Simulation summary

compound  symmetry  system  method  remark  result  expt.
ordered HgS0.2Te0.8  I4/mmm  at 1.5 gigapascals  SevenNet-0 (machine-learned potential)  -  V/N 27 Å3/atom  -
MgZnTe2  P3m1  +4.5% biaxial strain in the (11-20) plane  RPBE  -  E_strained − E_unstrained 25.72 meV atom⁻¹; avg. in-plane stress (+ = tension) 2.688 GPa  -
rhombohedral YOF  R-3m  -  SevenNet-l3i5 (machine-learned potential)  -  V/N 14 Å3/atom  volume = 13.10 Å³/atom (diffraction)
rock-salt LaAs  -  ε = +1% along [111], all other strain components zero  PET-OMAD-S (machine-learned potential)  -  E_strained − E_unstrained 0.664 meV atom⁻¹; axial stress under uniaxial loading (tensile positive) 0.750 GPa  -
Sc2AlN3  C2/m  -  PBEsol  doubtful: the gap is so narrow that the bands may be inverted  CBM effective mass 0.22 m_e  -
V6AlAs  Pm-3  -  SevenNet-l3i5 (machine-learned potential)  -  compression modulus 164 GPa  -
B2NP  P-6m2  -  rev-vdW-DF2  -  wavenumber of the lowest-lying optical phonon at the Brillouin zone centre (negative if imaginary) -227.0 cm⁻¹  -
Sn2GeSi  Pmm2  -  PBE  -  compression modulus 50 GPa  -
α-Hg2MoO4  C2/c  +1.6% uniaxial deformation along [001]  LDA  -  CBM effective mass 0.55 m_e  -
TaW  Cmmm  -  PBE  -  near-Fermi-level density of states (DOS, window half-width ≈ 0.4 eV) 0.737 states/eV per atom  -
ordered InP0.5As0.5  P-4m2  -  PBEsol  -  unit-cell edge length a 4.231 Å; c 5.970 Å; mass per unit volume 5.214 g/cc; average nearest-neighbor distance 2.575 Å; minimum first-shell coordination distance d_min of As 2.618 Å; maximum first-shell As–neighbour separation r_max 2.618 Å  -
ZnCl2  R-3m  -  r2SCAN+rVV10  -  compression modulus 28 GPa  ZnCl2 (phase not stated): bulk modulus = 15.1 GPa (low-pressure phase)
PtAgPb  Imma  -  LDA  -  near-Fermi-level density of states (DOS, window half-width ≈ 0.2 eV) 0.655 states/eV per atom  -
Cd2SeTe  P-4m2  -  PBE+D4  -  V/N 32 Å3/atom  -
BaCaCu2O4  Amm2  at 8 gigapascals  WC  -  near-Fermi-level density of states (DOS, window half-width ≈ 0.2 eV) 0.182 states/eV per atom  -
CaHfH6  R-3m  -  AM05  -  near-Fermi-level density of states (DOS, window half-width ≈ 0.2 eV) 0.054 states/eV per atom  -
PdPtSi2  Pmc21  -  r2SCAN  -  near-Fermi-level density of states (DOS, window half-width ≈ 0.2 eV) 0.239 states/eV per atom  -
GaAl2NAs2  P3m1  -  PBEsol+D3+SOC  -  calculated bandgap energy 0.0 eV  -
TiV4Si3  I4/mcm  -1.2% biaxial strain in the (001) plane  r2SCAN  -  V/N 13 Å3/atom  -
FeSb  Cmcm  -  RPBE  -  magnetic moment 0.0 μ_B/atom  -
TiNbGeSi3  C2  ε = +1% along [100], all other strain components zero  r2SCAN  doubtful: it includes the strain energy of another functional's geometry  E_strained − E_unstrained -1.086 meV atom⁻¹  -
CsLiH4SO5  Cm  (001) plane strained biaxially by +3%, remaining dimensions unchanged  PBE  doubtful  hole effective mass mh* harmonically averaged over directions 3.583 m_e  -
ordered Si0.5Sn0.5  Imm2  -  LAK  doubtful: it includes the strain energy of another functional's geometry  enthalpy of formation 0.2 eV per atom  -
Ta2Nb2MoC5  R-3m  (0001) plane strained biaxially by +3%, remaining dimensions unchanged  PET-MAD-S 1.6 (machine-learned potential)  -  E_strained − E_unstrained 35.32 meV atom⁻¹; avg. in-plane stress (+ = tension) 16.78 GPa  -
ScBiFe2O6  R3  spins ferromagnetic  PBEsol  -  calculated bandgap energy 0.1 eV  -
Pb3STe2  I4/mmm  -  PBEsol  -  V/N 31 Å3/atom  -
cubic Li2S  -  -  PBE  -  wavenumber of the lowest-lying optical phonon at the Brillouin zone centre (negative if imaginary) 321.2 cm⁻¹; direction-averaged optical dielectric constant 3.887; n∞ (orientational average) 1.972; ne − no 0.000  -
Ti3Mo2Cu5  P3m1  -  LDA (VWN)  -  near-Fermi-level density of states (DOS, window half-width ≈ 0.2 eV) 0.983 states/eV per atom  -
Sc4Al3Ru  Im-3m  -  PBE  -  calculated bandgap energy 0.0 eV  -
ordered Zr0.5Ti0.5O2  I-4m2  +1% uniaxial deformation along [110]  PBEsol  -  E_strained − E_unstrained 0.504 meV atom⁻¹; axial stress under uniaxial loading (tensile positive) 1.343 GPa  -
PdSnSe  P213  -  PBE  -  V/N 22 Å3/atom  -
Y2BiP3  P-6m2  in the Y2TlP3 lattice  RPBE  doubtful  near-Fermi-level density of states (DOS, window half-width ≈ 0.2 eV) 0.092 states/eV per atom  -